First-principles data

Q: What does HSEsol give for tetragonal FeIn$_3$ (P4$_2$/mnm) (remark: doubtful: a missing or small moment may come from starting with too little spin, or none)?
A: The calculated bandgap energy is 0.5 eV.

Task: estimate the hybrid DFT (HSE06) result for C-type yttria.
Answer: calculated bandgap energy 5.7 eV
Measurements on it find a band gap of 5.6 eV (cubic).

Q: What does hybrid DFT (HSE06) give for tetragonal NiOs$_2$W (P4/mmm)?
A: The calculated bandgap energy is 0.0 eV.

Q: What does DFT-PBEsol give for rhombohedral Cd$_2$Pb$_3$S$_3$Te$_2$ (R3m) (+1.5% uniaxial strain parallel to [1$\bar{1}$00])?
A: The calculated bandgap energy is 0.5 eV.

Q: What does hybrid DFT (HSE06) give for trigonal NaO$_8$ScW$_2$ (P$\bar{3}$m1) (keeping the NaAlW$_2$O$_8$ lattice)?
A: The calculated bandgap energy is 5.8 eV.

Q: What does DFT (r2SCAN) give for orthorhombic iridium monosilicide (ε = +4.5% along [010], all other strain components zero)?
A: The calculated bandgap energy is 0.0 eV.

Q: What does hybrid DFT (HSE06) give for rhombohedral CdPb$_2$SnTe$_4$ (R3m) (-1.5% uniaxial strain parallel to [0001]) (remark: doubtful: the cell may not be fully relaxed)?
A: The calculated bandgap energy is 0.6 eV.

Q: What does HSE06+D3(BJ) give for Ca2CrO3Br (P4/nmm) (remark: not the ground state)?
A: The calculated bandgap energy is 3.6 eV.

Task: estimate the HISS result for monoclinic Ag$_2$HgSSnTe$_3$ (Cc).
Answer: calculated bandgap energy 0.7 eV

Q: What does hybrid DFT (HSE06) give for CoNi2Ag3Al6 (Pm)?
A: The calculated bandgap energy is 0.0 eV.

Q: What does PBEsol0 give for trigonal NaAlW$_2$O$_8$ (sodium aluminum tungstate) (P$\bar{3}$m1) (keeping the InAlW$_2$O$_8$ lattice)?
A: The calculated bandgap energy is 6.8 eV.

Task: estimate the sX-LDA result for triclinic ordered Sn$_{0.375}$Ge$_{0.625}$Se (P1) (remark: doubtful: the k-points may have missed a band edge, or a crossing of bands).
Answer: calculated bandgap energy 1.1 eV

Q: What does HSE03 give for monoclinic ordered TiSi$_{0.6}$Ge$_{0.4}$ (Cm) (keeping the Sn$_5$Si$_3$Ge$_2$ lattice)?
A: The calculated bandgap energy is 0.0 eV.

Task: estimate the hybrid DFT (HSE06) result for YScGaN3 (Imm2).
Answer: calculated bandgap energy 2.0 eV

Task: estimate the hybrid DFT (HSE06) result for monoclinic MoAs$_2$ (molybdenum diarsenide) (C2/m) ((010) biaxial strain, ε = +1%).
Answer: calculated bandgap energy 0.0 eV
In the lab, unstrained MoAs2 (C2/m) shows a band gap of 0 eV (a metal, no gap).

Task: estimate the r2SCAN+rVV10 result for trigonal S$_2$Se$_4$SnZr$_2$ (P3m1).
Answer: calculated bandgap energy 0.5 eV

Q: What does hybrid DFT (HSE06) give for InAl7P2As6 (Pm)?
A: The calculated bandgap energy is 2.1 eV.

Task: estimate the hybrid DFT (HSE06) result for hexagonal Mn$_3$Si (trimanganese silicide) (P6$_3$/mmc) (120° magnetic order).
Answer: calculated bandgap energy 0.0 eV
Experiment gives Mn3Si (Fm-3m) a band gap of 0 eV (metallic, no gap).

Q: What does SCAN+rVV10 give for rhombohedral B$_4$CrTi$_3$ (R$\bar{3}$m)?
A: The calculated bandgap energy is 0.0 eV.

Task: estimate the r2SCAN+D3(BJ) result for SeO2 (Pmc21) (-1% biaxial strain in the (010) plane).
Answer: calculated bandgap energy 4.2 eV

Q: What does DFT (r2SCAN) give for monoclinic GeSi$_{13}$ (Cm) (at p = 0.5 GPa)?
A: The calculated bandgap energy is 0.8 eV.

Q: What does rVV10 give for monoclinic C$_7$H$_3$BrN$_4$ (P2$_1$) (at p = 1.5 GPa) (remark: doubtful: the cell isn't fully relaxed)?
A: The calculated bandgap energy is 2.3 eV.

Q: What does revTPSS give for rhombohedral Li$_2$O$_6$SiW (R$\bar{3}$) (R$\bar{3}$ ordered phase, 0% dissimilar pairs)?
A: The calculated bandgap energy is 0.0 eV.

Q: What does hybrid DFT (HSE06) give for BaV5O8 (P4/m)?
A: The calculated bandgap energy is 0.0 eV.

Q: What does hybrid DFT (HSE06) give for triclinic As$_2$B$_7$N$_3$Sb$_2$ (P1)?
A: The calculated bandgap energy is 2.1 eV.

Q: What does revM06 give for hexagonal ScCl$_3$ (scandium(III) chloride) (P6$_3$/m)?
A: The calculated bandgap energy is 6.5 eV.

Q: What does r2SCAN+rVV10 give for monoclinic IrMnO$_4$ (P2/m) ((100) biaxial strain, ε = +1%) (remark: doubtful)?
A: The calculated bandgap energy is 0.0 eV.

Q: What does HSE06+D3(BJ) give for triclinic C$_8$H$_{21}$NO$_4$Te (P$\bar{1}$)?
A: The calculated bandgap energy is 4.7 eV.

Task: estimate the AM05 result for A15 Nb3Si (Pm-3n) (+2.4% uniaxial strain along [001], other dimensions held).
Answer: calculated bandgap energy 0.0 eV
Experimentally, unstrained Nb3Si (Pm-3n) has a band gap of 0 eV (a metal, no gap).

Q: What does r2SCAN+D3(BJ) give for W3TaS2Se4Te2 (P3m1)?
A: The calculated bandgap energy is 0.0 eV.

Task: estimate the hybrid DFT (HSE06) result for trigonal Ca$_3$Li$_2$Mg$_2$P$_4$ (P$\bar{3}$m1).
Answer: calculated bandgap energy 1.9 eV

Task: estimate the HISS result for orthorhombic AlNi$_5$ (Pmmn) (remark: doubtful: it relaxed to a cell whose proportions differ from the given one's by over 8%).
Answer: calculated bandgap energy 0.0 eV